Simulation summary

## Ba₃Cu₂Sc₂O₅S₂ (space group I4/mmm)
DFT (r2SCAN) results
static dielectric constant: 22.1

## NbTcSb (space group F-43m)
DFT (r2SCAN) results
E_form: -0.14 eV/atom

## Sc2O2S (space group P63/mmc)
r2SCAN+rVV10 results
D_calc: 3.81 g/cm3
energy relative to competing phases: -46 meV atom⁻¹
E_coh: 6.83 eV/atom

## SnICl (space group Pmn2₁)
r2SCAN+rVV10 results
frequency of the softest optical mode at the Brillouin-zone center: -13 1/cm
highest phonon frequency at Γ with the non-analytical term correction: 274 1/cm
minimum principal static dielectric constant εs,min: 13.55

## tetragonal yttrium dicarbide (space group I4/mmm)
anisotropic Eliashberg theory in r2SCAN results
r2SCAN superconducting critical temperature from the anisotropic Eliashberg equations: 3.3 K
lab value: superconducting temperature = 4.02 K (at the onset of a sharp transition, on a heat-treated sample)

## Ba₂PtCl₂ (space group P-3m1)
hybrid DFT (HSE06) results
theoretical bandgap: 3.11 eV

## TlThTe (space group P4/nmm)
DFT-PBEsol results
E_form: -0.74 eV/atom

## P₂TeO₇ (space group P2₁/c)
r2SCAN+rVV10 results
D_calc: 3.87 g/cm3
energy relative to competing phases: 12 meV atom⁻¹
E_coh: 4.89 eV/atom

## PbSnSe₂ (space group Pmn2₁)
r2SCAN+rVV10 results
V/N: 28.0 Å³/atom

## BaSi₈ (space group P-3m1)
DFT (r2SCAN) results
V/N: 22.1 Å³/atom

## Na2AgSb (space group Cmcm)
DFT (r2SCAN) results
optical dielectric constant: 10.38

## BaPbCl4 (space group P21/m)
r2SCAN, of the electrons alone, at long wavelengths results
Δn: 0.023
refractive index: 1.964